DFT results

1. tetragonal Heusler Rh2FeSn: revPBE+D3 spin moment at the Rh site 0.39 Bohr magnetons, spin moment at the Fe site 3.12 Bohr magnetons
2. cadmium monoantimonide [Pbca, no. 61], structure relaxed with r2SCAN+rVV10: G₀W₀@r²SCAN theoretical smallest direct gap 0.80 eV
3. Mg3Al2Si3O12 garnet: r²SCAN0 bulk modulus B 184 GPa [lab value: bulk modulus = 177 GPa (298 K, adiabatic)]
4. MoPt2-type VPt2: optB88-vdW spin moment at the V site 0.00 Bohr magnetons
5. SrMg3SiN4 [I41/a, no. 88]: HSE06 unit-cell parameter a 11.492 Å, lattice parameter c 13.516 Å [lab value: a = 11.495, c = 13.512 Å (293 K, diffraction)]
6. Cs2CdSn3Se8 [P212121]: BLYP (remark: it relaxed far from the starting structure) average volume per atom 44.0 Å³/atom [lab value: volume = 33.44 Å³/atom (293 K, diffraction)]
7. YbTe [Fm-3m]: PBE (remark: the same as without the splitting, since it is a metal in PBE) highest Γ phonon frequency (with NAC) 111 1/cm [lab value: zone-centre LO phonon = 145 cm⁻¹ (IR)]
8. Heusler Rh2MnSn: RPBE (remark: in its own antiferromagnetic order) net magnetization 0.00 Bohr magnetons per atom [lab value: saturation moment per atom = 0.775 μB (L21, spontaneous magnetisation at 4.2 or 5 K)]
9. InSb2Se4Br [C2/m, no. 12]: LDA theoretical bandgap energy 0.87 eV [lab value: band gap = 1.35 eV (UV-vis diffuse reflectance)]
10. sursassite Mn2Al3Si3O11(OH)3: BEEF-vdW effective isotropic shear modulus μ 72.8 GPa, orientation-averaged Young's modulus 183 GPa, aggregate Poisson's ratio 0.255, C11 201 GPa, C12 79.9 GPa, C13 75.8 GPa
11. Ti3GeC2 [P63/mmc, no. 194]: rev-vdW-DF2 heat of formation -0.93 eV atom⁻¹
12. tetragonal zircon BiVO4 [I41/amd]: r²SCAN unit-cell parameter a 7.303 Å, lattice parameter c 6.441 Å [lab value: a = 7.307, c = 6.466 Å]
13. Fe2TiO4 [Imma]: r²SCAN0 spin moment at the Fe site 3.48 Bohr magnetons [lab value: Fe2TiO4 (phase not stated): ordered moment = 4.2 μB (for Fe, 4.2 K)]
14. CaC2-type lutetium dicarbide [I4/mmm, no. 139]: revPBE average volume per atom 13.1 Å³/atom
15. B19 TiPt [Pmma]: vdW-DF2 spin moment at the Ti site 0.00 Bohr magnetons
16. Tl2BiP2S7 [C2/c, no. 15]: r²SCAN0 theoretical bandgap energy 3.84 eV